Simulation summary

| Compound | Space group | Case | Theory | Remark | Result | measured |
|---|---|---|---|---|---|---|
| hcp ruthenium | P6$_3$/mmc | - | DFT-LDA | - | mean atomic volume 13.1 Å³ per atom | volume 13.57 Å³/atom (diffraction) |
| CaIrCoSi$_2$ | I-4m2 | - | PET-OMat-S (machine-learned potential) | - | mean atomic volume 16.1 Å³ per atom | - |
| Cs$_3$RbAu$_2$P$_2$ | Pm | - | DD-r²SCANH | - | calculated band gap E$_g$ 1.74 eV | - |
| MnP-type nickel monosilicide | Pnma | +1.5% uniaxial strain along [010] | HSE06 hybrid DFT | - | DOS near E$_F$ (about ±0.2 eV) 0.176 states/eV per atom; energy relative to the unstrained structure 1.320 meV/atom; σ$_{uniaxial}$ (tensile > 0) 2.116 GPa | - |
| BaCd$_3$Te$_4$ | P4/mmm | - | r2SCAN meta-GGA | - | mean atomic volume 32.8 Å³ per atom | - |
| In3AlSe6 | R3 | - | HSE06 hybrid DFT | - | calculated band gap E$_g$ 0.50 eV | - |
| ZrPt5Sb | P4/mmm | - | mBEEF | - | enthalpy of formation -0.84 eV/atom | - |
| ZrTe$_2$S | P2$_1$/m | - | mBEEF | doubtful: it includes the strain energy of another functional's geometry | enthalpy of formation -0.92 eV/atom | - |